1. LaNiO6Br in P312: DFT (PBEsol) (remark: not the ground state; doubtful: two programs disagree under PBEsol) total magnetic moment per atom 0.2 μB per atom
2. H4FeO2Br2 in C2/m: PBEsol+SOC total magnetic moment per atom 0.4 μB per atom
3. Mn3Co3Ni4 in P3m1: DFT (PBEsol) total magnetic moment per atom 0.5 μB per atom
4. CuAu-type NiPt, +3% shear strain between [001] and [100]: r2SCAN+SOC total magnetic moment per atom 0.6 μB per atom [experiment: unstrained Ni0.5Pt0.5 (alloy, Fm-3m): saturation moment per atom 0.22 μB (average moment per atom)]
5. CrOBrCl3 in P1, on the lattice of MoOBrCl3: MVS total magnetic moment per atom 0.2 μB per atom
6. Fe2ZnSi in P4/mmm, +1.5% uniaxial strain along [001]: LDA (VWN) total magnetic moment per atom 0.3 μB per atom
7. TaNb2MoCo8 in P3m1: DFT (PBEsol) total magnetic moment per atom 0.2 μB per atom
8. Fe3Mo in Pm-3n: r2SCAN meta-GGA (remark: doubtful) total magnetic moment per atom 1.5 μB per atom
9. KCoF3 in P4/mmm: r2SCAN meta-GGA total magnetic moment per atom 0.0 μB per atom
10. 2H-VS2 in P6_3/mmc, +3.6% shear strain between [1-100] and [0001]: rev-vdW-DF2 total magnetic moment per atom 0.3 μB per atom
11. KNaLiNiO2 in I-4m2: AM05 total magnetic moment per atom 0.2 μB per atom
12. Fe6CN2 in P-31m, at 15 GPa: DFT (PBEsol) total magnetic moment per atom 0.9 μB per atom